First-principles data

crystal  symmetry  case  measured  method  remark  result
CaYB₂S₆  R3̄  1 GPa  -  r2SCAN  -  electronic density of states near the Fermi level (within about 0.2 eV) 0.698 states/eV per atom
platinum(II) sulfide (PtS)  P6₃mc  -  -  M06-SX  -  electronic density of states near the Fermi level (within about 0.2 eV) 0.550 states/eV per atom; average vF 7.034 10⁵ m/s
Nb₅Pd  Cmmm  -  -  WC  -  electronic density of states near the Fermi level (within about 0.2 eV) 0.855 states/eV per atom
ScBN₂  C2/m  -  -  rev-vdW-DF2  -  electronic density of states near the Fermi level (within about 0.2 eV) 0.115 states/eV per atom
TiFe2Ga  Fm-3m  -  -  r2SCAN-L  -  electronic density of states near the Fermi level (within about 0.2 eV) 0.828 states/eV per atom; average vF 1.935 10⁵ m/s; degree of spin polarisation around EF -84.91 %; maximum local spin moment 0.651 μ_B
L12 Ni3Sn  Pm-3m  +2.4% uniaxial strain along [001], other dimensions held  -  MS-B86bl  doubtful: the average over energy may be far from the value at the Fermi level itself, and can even change the other way  electronic density of states near the Fermi level (within about 0.2 eV) 0.684 states/eV per atom
Cr₂Ru  Fd3̄m  -  -  LDA  -  electronic density of states near the Fermi level (within about 0.2 eV) 0.777 states/eV per atom
Ti2CoAl3  Cmmm  -  -  SOGGA11  -  electronic density of states near the Fermi level (within about 0.2 eV) 0.958 states/eV per atom; degree of spin polarisation around EF -19.24 %; maximum local spin moment 0.886 μ_B
Ba₃Au₄In₂  C2/m  uniaxial strain ε = -1.6% along [010]  -  r2SCAN  -  electronic density of states near the Fermi level (within about 0.2 eV) 0.603 states/eV per atom; strain-induced change in total energy 0.625 meV/atom; uniaxial stress σ (positive in tension) -0.365 GPa
In₂ZnSiO₄  C2/m  -  -  GAM  -  electronic density of states near the Fermi level (within about 0.2 eV) 0.041 states/eV per atom
La₂Ni₃ZnSb₄  P4̄m2  uniaxial strain ε = -0.5% along [110]  -  OFR2  doubtful: the average over energy may be far from the value at the Fermi level itself, and can even change the other way  electronic density of states near the Fermi level (within about 0.2 eV) 0.394 states/eV per atom
iridium (Ir)  -  -  -  r2SCAN-L  -  electronic density of states near the Fermi level (within about 0.2 eV) 0.984 states/eV per atom; average vF 7.444 10⁵ m/s
NiFe  P4₂/mmc  initial space group P42/mmc  NiFe (alloy, Fm-3m): ordered moment 2.6 μB (for Fe, neutron diffuse scattering)  WC  -  electronic density of states near the Fermi level (within about 0.2 eV) 0.738 states/eV per atom; degree of spin polarisation around EF -51.59 %; maximum local spin moment 2.666 μ_B
Ag₄SeF₂  P2/m  -  -  vdW-DF-cx  -  electronic density of states near the Fermi level (within about 0.2 eV) 0.143 states/eV per atom; structural energy difference relative to the I4/mmm form -176.4 meV/atom
MoRu  R-3m  on the lattice of MoAg  -  r2SCAN  -  electronic density of states near the Fermi level (within about 0.2 eV) 1.196 states/eV per atom; average vF 4.558 10⁵ m/s
TaNb₂P₃  Immm  3 GPa  -  PBEsol+SOC  -  electronic density of states near the Fermi level (within about 0.2 eV) 0.644 states/eV per atom
ordered Sc₂S₀.₅Se₀.₅Te₂  R3m  -  -  rev-vdW-DF2  -  electronic density of states near the Fermi level (within about 0.2 eV) 0.105 states/eV per atom
Mo₂AlCo₅  Amm2  -  -  HSE03  -  electronic density of states near the Fermi level (within about 0.2 eV) 0.444 states/eV per atom; degree of spin polarisation around EF -3.01 %; maximum local spin moment 1.939 μ_B
UNi₂  Cmcm  -  -  optPBE-vdW  -  electronic density of states near the Fermi level (within about 0.2 eV) 2.030 states/eV per atom
RhIn₂  Fm3̄m  -  -  AM05  -  electronic density of states near the Fermi level (within about 0.2 eV) 0.511 states/eV per atom; average vF 8.509 10⁵ m/s; Hill shear modulus 31.97 GPa; E_Hill 87.22 GPa; C11 148.9 GPa; C12 85.94 GPa
PuBr3  -  sheet  -  PBEsol  doubtful  electronic density of states near the Fermi level (within about 0.2 eV) 2.159 states/eV per atom; degree of spin polarisation around EF 100 %
BaVCoP₂  I4̄m2  3 GPa  -  PBEsol  -  electronic density of states near the Fermi level (within about 0.2 eV) 0.881 states/eV per atom; degree of spin polarisation around EF 28.75 %; maximum local spin moment 0.334 μ_B
MgSn₃S₄  R3̄m  -  -  r2SCAN  -  electronic density of states near the Fermi level (within about 0.2 eV) 0.028 states/eV per atom; Hill shear modulus 32.24 GPa; E_Hill 82.64 GPa; C11 98.62 GPa; C12 40.12 GPa; C13 47.85 GPa
Nb₂WSe₆  C2/m  -  -  rVV10  doubtful  electronic density of states near the Fermi level (within about 0.2 eV) 0.344 states/eV per atom